GLLB-SC predicts that α-sodium cobalt oxide (-0.5% uniaxial strain along [1-100]) (remark: doubtful) has a mean electron effective mass of 1.40 electron masses.

r²SCAN gives Cl$_5$Rb$_2$SeV in I4mm, no. 107 (remark: doubtful) a mean electron effective mass of 2.95 electron masses.

HSEsol predicts that C28H12F4N4O2S2 in P-1 (remark: doubtful) has a mean electron effective mass of 2.29 electron masses.

GGA-PBEsol gives As$_3$LiO$_8$ in C2/m, no. 12 (+1.5% biaxial strain in the (001) plane) a mean electron effective mass of 0.51 electron masses.

PBEsol+D3(BJ) gives C$_4$H$_{10}$N$_2$O$_2$ in Pnma, no. 62 a mean electron effective mass of 2.20 electron masses.

rev-vdW-DF2 gives AlGaSe$_2$ in P$\bar{6}$m2, no. 187 (-1% biaxial strain in the (0001) plane) a mean electron effective mass of 0.55 electron masses.

LDA (VWN) gives bismuth oxyselenide (Bi$_2$O$_2$Se) in I4/mmm, no. 139 a mean electron effective mass of 0.16 electron masses. Measurements on it find an electron mass of 0.14 m_e (body-centred tetragonal, single crystal, in the basal plane, 10 K, ARPES).

WC predicts that BaSr2Lu2O6 in I4/mmm has a mean electron effective mass of 1.08 electron masses.